DFT results

- trigonal VMoSe2Te2 [P3m1]: MACE-MPA-0 (machine-learned potential) (remark: doubtful: it includes the strain energy of another functional's geometry) enthalpy of formation -0.47 eV atom⁻¹
- B3 AlP, P = 6 GPa: PBEsol total (electronic + ionic) dielectric constant 10.2; vs expt.: AlP (F-43m) at ambient pressure: static permittivity 9.8 (compilation)
- rhombohedral NbSiC2 [R3m]: SCAN calculated band gap Eg 0.00 eV
- monoclinic TiNbMo2N4 [Cm], P = 4.5 GPa: PBEsol cell parameter a 10.25 Å, lattice constant b 2.934 Å, unit-cell parameter c 5.346 Å, density ρ 8.237 g/cm^3, mean NN distance 2.075 Å, minimum first-shell distance around N 2.000 Å
- tetragonal BaAu2Se2 [I4/mmm]: WC bulk modulus B 68 GPa
- rhombohedral Cu2ClBr [R-3m]: PBEsol atomic volume 17.2 Å³/atom
- trigonal NbWSSe3 [P3m1]: optB88-vdW enthalpy of formation -0.79 eV atom⁻¹
- tetragonal Gd2Pt7SiP3 [I-4m2]: PBE+U net magnetization 1.09 μB per atom